{"formula": "BST 50/50", "sg": "Fm-3m", "experiment": "Ba0.5Sr0.5TiO3 (alloy, Pm-3m): optical gap 3.2 eV (film, spin-coated at 8000 rpm on Si, annealed at 850 C, Tauc plot from reflectance)", "xc": "GW (G₀W₀@PBE)", "calculated bandgap energy [eV]": 3.35}
{"formula": "(100) antiferrodistortive strontium titanium trioxide surface", "case": "11.0 Å thick film", "experiment": "bulk SrTiO3 (perovskite, I4/mcm): band gap 3.26 eV (single crystal, 3 K, optical absorption)", "xc": "HSE", "calculated bandgap energy [eV]": 4.07}